Calculated properties

- MgPt₂Cu (space group I4/mmm, No. 139): r2SCAN permittivity at 633 nm (ε1) -7.9, permittivity at 633 nm (ε2) 15
- CuGa2(SeO3)4 (space group P21/c): r2SCAN+rVV10 computed least direct gap slope with log volume 0.91 eV, log moment slope with log volume 0.04, hydrostatic bulk modulus 28.6 GPa
- CsLiBaP₂O₇ (space group P2₁/c, No. 14): r2SCAN nearest neighbours (P–O) 1.51 Å, nearest neighbours (Li–O) 1.89 Å, nearest neighbours (Ba–O) 2.62 Å, nearest neighbours (Cs–O) 3.03 Å
- CaSnGe (space group P3m1, No. 156): r2SCAN reflectance (450 nm) 52 %, reflectance (550 nm) 52 %, reflectance (633 nm) 47 %, reflectance (650 nm) 46 %
- Tl₃MnV₂F₉ (space group P-3m1, No. 164): r2SCAN+U shifted to the HSE06 gap computed onset above band gap 1.13 eV, onset of direct absorption at 10 per μm 5.66 eV, direct absorption at 589 nm 0.00 per μm, efficiency of an ideal solar cell 0.5 μm thick by direct absorption 3.6 %
- La₅Ni₄ (space group C2/m, No. 12): r2SCAN mean Bader basin volume (La) 26.5 Å³, mean Bader basin volume (Ni) 22.4 Å³
- BiMoO₄Br (space group C2/m, No. 12): r2SCAN distance to the next valence band 0.18 eV
- Eu₆NpO₁₂ (space group R-3, No. 148): r2SCAN effective density of valence states at 300 K 7.1e+20 per cm³, distance to the next valence band of its spin 0.00 eV, distance to the valence top of the other spin 1.16 eV
- ZrTa₁₄W (space group Cmmm, No. 65): r2SCAN nearest neighbours (Ta–Ta) 2.83 Å, nearest neighbours (Ta–W) 2.83 Å, nearest neighbours (Zr–Ta) 2.87 Å
- Ba₃Lu₂OsO₉ (space group P-3m1, No. 164): r2SCAN mean Bader charge (Ba) 1.58 e, mean Bader charge (Lu) 2.15 e, mean Bader charge (Os) 2.54 e, mean Bader charge (O) -1.29 e
- YRhInGa₄ (space group P4/mmm, No. 123): r2SCAN unscreened plasma energy of free electrons 5.02 eV, least unscreened plasma energy over polarisations 4.23 eV, lowest plasmon 13.87 eV, sunlight absorbed by an opaque piece 41 %, daylight through a 10 nm film 20 %, width of hyperbolic range 0.00 eV
- C₁₃H₁₇BO₃ (space group P-1, No. 2): r2SCAN+rVV10 elastic constant (C44) 5.5 GPa, elastic constant (C55) 3.9 GPa, elastic constant (C66) 2.8 GPa, elastic constant (C14) 0.0 GPa, elastic constant (C15) -1.0 GPa, elastic constant (C16) 1.2 GPa
- CH₇ClCuN₂O₆ (space group Pnma, No. 62): r2SCAN+U+rVV10 volume 9.5 Å³/atom; vs expt.: volume = 10.00 Å³/atom (150 K, diffraction)
- Sc₂Fe₂CP₂ (space group C2/m, No. 12): r2SCAN + SOC magnetic anisotropy constant 0.27 MJ/m³, magnetic anisotropy energy 0.077 meV per magnetic atom
- Ac₂ZnRhO₆ (space group P2₁/c, No. 14): HSE06 sizes of the largest moments within atomic spheres (Rh) 0.58 μB
- ZrP₂O₆F₂ (space group P-3m1, No. 164): r2SCAN+rVV10 electron mass (in the ab plane) 0.84 m_e, electron mass (along c) 11 m_e